Crystal & Space group & Theory & Remark & Result & experiment \\
\hline
MoTe2 on WSeTe & - & r2SCAN+rVV10 with HSE06 band edges & - & ΔE_c (MoTe2 relative to WSeTe) -0.497 eV & - \\
BaI2(100) grown on SrMoO4(001) & - & r2SCAN+rVV10 with HSE06 band edges & - & ΔE_v (BaI2 relative to SrMoO4) 2.50 eV; ΔE_c (BaI2 relative to SrMoO4) 1.21 eV & - \\
Pm-3m SrZrO3(100) on Fd-3m Si(100) & - & r2SCAN+rVV10 & - & minimum interfacial distance 1.70 Å; interfacial dipole energy -3.71 eV & - \\
PbTi3O7(101)/RbDyS2(11-20) & - & r2SCAN+rVV10 & - & work of separation W_sep 0.843 J m⁻²; minimum interfacial distance 2.24 Å; interfacial dipole energy 0.673 eV & - \\
cubic CdSe(110)/Si(110), lattice match 2 & - & r2SCAN+rVV10 & - & work of separation W_sep 1.36 J m⁻²; minimum interfacial distance 2.33 Å; interfacial dipole energy -0.638 eV & - \\
C2221 BaNb2O6(001) on R-3m NaYS2(10-14) & - & r2SCAN+rVV10 with HSE06 band edges & - & ΔE_v (BaNb2O6 relative to NaYS2) -1.96 eV; ΔE_c (BaNb2O6 relative to NaYS2) -0.797 eV & - \\
junction between Zn0.375Cd0.625Se0.875Te0.125 and Zn0.1875Cd0.5Mg0.3125S0.875Se0.125, (001) orientation, at the in-plane lattice constant of InP & - & HSE06 + SOC & - & ΔE_c (Zn0.1875Cd0.5Mg0.3125S0.875Se0.125 relative to Zn0.375Cd0.625Se0.875Te0.125) 0.293 eV; ΔE_v (Zn0.375Cd0.625Se0.875Te0.125 relative to Zn0.1875Cd0.5Mg0.3125S0.875Se0.125) 0.935 eV; computed band gap of Zn0.375Cd0.625Se0.875Te0.125 1.39 eV; computed band gap of Zn0.1875Cd0.5Mg0.3125S0.875Se0.125 2.62 eV & - \\
a-HfO2–Os3Sr interface & - & r2SCAN & a learned potential made the glass & Φ_m of the separated electrode 2.58 eV; unrelaxed work of adhesion 2.17 J m⁻² & - \\
Cmce Bi2TeO6(010) on I-4 ZnAl2Se4(100) & - & r2SCAN+rVV10 with HSE06 band edges & - & ΔE_v (Bi2TeO6 relative to ZnAl2Se4) -0.949 eV; ΔE_c (Bi2TeO6 relative to ZnAl2Se4) -1.21 eV & - \\
ScPtSb(110) grown on tetragonal BaTiO3(110), lattice match 2 & - & r2SCAN+rVV10 with HSE06 band edges & - & ΔE_v (ScPtSb relative to BaTiO3) 3.33 eV; ΔE_c (ScPtSb relative to BaTiO3) 0.821 eV & - \\
TiSi/BeTe(001) contact & - & r2SCAN & - & interface energy per unit area 0.945 J m⁻² & - \\
SnSe2(0001)/TiO2(110) (P42/mnm) & - & r2SCAN+rVV10 & - & work of separation W_sep 0.279 J m⁻²; minimum interfacial distance 3.03 Å; interfacial dipole energy 0.148 eV & - \\
Be3Tl on amorphous Al2O3 & - & r2SCAN & a learned potential made the glass & Φ_m of the separated electrode 4.01 eV; unrelaxed work of adhesion 1.87 J m⁻² & - \\
MgGeP2(001)/SrBi2Ta2O9(100) & - & r2SCAN+rVV10 & - & minimum interfacial distance 1.86 Å & - \\
MgO(100) grown on ZnAl2O4(100) & - & r2SCAN+rVV10 with HSE06 band edges & - & ΔE_v (MgO relative to ZnAl2O4) 2.44 eV; ΔE_c (MgO relative to ZnAl2O4) 3.09 eV & - \\
Fm-3m GeTe(100) on Cmcm CaSO4(010), fit 2 & - & r2SCAN+rVV10 & - & work of separation W_sep 0.219 J m⁻²; minimum interfacial distance 2.90 Å; interfacial dipole energy 0.0696 eV & - \\
Hf on amorphous HfSiO4 & - & r2SCAN & a learned potential made the glass; this method failed a lab check: effective work function on HfO₂ & effective work function 3.84 eV & - \\
orthorhombic La2TiO5 & - & r2SCAN & - & atomic volume 15.5 Å³/atom & volume 15.46 Å³/atom (293 K, diffraction) \\
Fm-3m ScS(100) on Pm-3m ScAl3(100) & - & r2SCAN+rVV10 & - & work of separation W_sep 1.20 J m⁻²; minimum interfacial distance 2.98 Å; contact potential difference (CPD) -1.69 eV & - \\
As2O5(110) grown on BaAl2Te4(100), lattice match 2 & - & r2SCAN+rVV10 with HSE06 band edges & - & ΔE_v (As2O5 relative to BaAl2Te4) -2.24 eV; ΔE_c (As2O5 relative to BaAl2Te4) -0.459 eV & - \\
junction between Al0.25Ga0.75As0.6875P0.3125 and GaP0.1875As0.8125, (001) orientation, at the in-plane lattice constant of GaAs & - & HSE06 + SOC & - & ΔE_c (GaP0.1875As0.8125 relative to Al0.25Ga0.75As0.6875P0.3125) -0.219 eV; ΔE_v (Al0.25Ga0.75As0.6875P0.3125 relative to GaP0.1875As0.8125) -0.177 eV; computed band gap of Al0.25Ga0.75As0.6875P0.3125 1.86 eV; computed band gap of GaP0.1875As0.8125 1.46 eV & - \\
(120)-oriented Cd4OS3 surface & Pmn21, no. 31 & r2SCAN & - & surface formation energy 0.47 J m⁻² & - \\
Fe(110) on La2SiO5(−101) (X1 oxyorthosilicate structure) & - & r2SCAN+rVV10 & - & equilibrium interface separation d_eq 1.97 Å & - \\
AgGaTe2(101) with a Ta(100) overlayer & - & r2SCAN+rVV10 with HSE06 band edges & this method failed a lab check: a barrier's change between two metals on one substrate & n-type SBH 0.698 eV; p-type SBH 0.361 eV & - \\
SnSe(010) (Cmcm)/Cu2CdSiTe4(001) & - & r2SCAN+rVV10 & - & work of separation W_sep 0.478 J m⁻²; minimum interfacial distance 2.61 Å; interfacial dipole energy -0.277 eV & - \\
PdTe(10-10)/AlGaAs2(100) [zincblende (110)] & - & r2SCAN+rVV10 & - & minimum interfacial distance 2.55 Å; interfacial dipole energy 0.101 eV & - \\
Pd(110)/Sb2S3(100) & - & r2SCAN+rVV10 & - & minimum interfacial distance 2.27 Å; interfacial dipole energy 0.143 eV & - \\
Au(001) on KBr(001) (rock salt structure) & - & r2SCAN+rVV10 & - & equilibrium interface separation d_eq 3.04 Å & - \\
tetragonal HfO2(100) grown on cubic CdS(110) & - & r2SCAN+rVV10 with HSE06 band edges & - & ΔE_v (HfO2 relative to CdS) -1.42 eV; ΔE_c (HfO2 relative to CdS) 2.77 eV & - \\
CaFI on MoSSe & - & r2SCAN+rVV10 & - & interlayer binding energy 12.7 meV/Å^2; interface spacing 3.71 Å; interface dipole potential step -0.0833 eV & - \\
CoAl(110) coating on HfO2(−111) (baddeleyite type) & - & r2SCAN+rVV10 & this method failed a lab check: a work of adhesion's change between two substrates & work of separation W_sep 1.30 J m⁻²; work of adhesion (limited to the metal's work of cohesion) 1.30 J m⁻²; wetting angle 121 degrees & - \\
TiO2(110) (P42/mnm)/BAs(111)B & - & r2SCAN+rVV10 & - & work of separation W_sep 1.20 J m⁻²; minimum interfacial distance 1.37 Å; interfacial dipole energy -0.119 eV & - \\